{"compound": "wurtzite HgSe", "space_group": "P63mc", "method": "PBEsol", "remark": "without LO-TO splitting", "highest zone-center phonon [cm⁻¹]": 176, "experiment": "HgSe (F-43m): highest zone-centre phonon = 132 cm⁻¹ (far-infrared reflectivity)"}
{"compound": "calcium sulfate", "space_group": "F-43m", "system": "+1% uniaxial deformation along [001]", "method": "PBE", "remark": "doubtful: differences from other cells or methods may come from unequal k-meshes, smearings or other settings; without LO-TO splitting", "highest zone-center phonon [cm⁻¹]": 1071, "experiment": "unstrained CaSO4 (Cmcm): highest zone-centre phonon = 1160 cm⁻¹ (Raman)"}
{"compound": "SnCdS2", "space_group": "P4/mmm", "system": "under uniaxial strain of +3% in the [100] direction, other dimensions fixed", "method": "PBEsol", "remark": "without LO-TO splitting", "highest zone-center phonon [cm⁻¹]": 197}
{"compound": "Mn3Ag2Cu", "space_group": "P3m1", "method": "PET-OMat-S (machine-learned potential)", "remark": "without LO-TO splitting", "highest zone-center phonon [cm⁻¹]": 242}
{"compound": "NaI", "space_group": "Fm-3m", "method": "PBE", "remark": "without LO-TO splitting", "highest zone-center phonon [cm⁻¹]": 101, "experiment": "NaI (Fm-3m): highest zone-centre phonon = 115 cm⁻¹ (film, far-infrared transmission)"}
{"compound": "WPCl", "system": "sheet", "method": "PBE", "remark": "without LO-TO splitting", "highest zone-center phonon [cm⁻¹]": 383}
{"compound": "MoSeTe", "space_group": "R3m", "system": "+2.4% (0001) biaxial strain", "method": "PBE+D3(BJ)", "remark": "without LO-TO splitting", "highest zone-center phonon [cm⁻¹]": 311}
{"compound": "niobium pentoxide", "space_group": "Pmmn", "method": "PBEsol", "remark": "without LO-TO splitting", "highest zone-center phonon [cm⁻¹]": 964, "experiment": "Nb2O5 (H, P2/m): highest zone-centre phonon = 995 cm⁻¹ (298 K)"}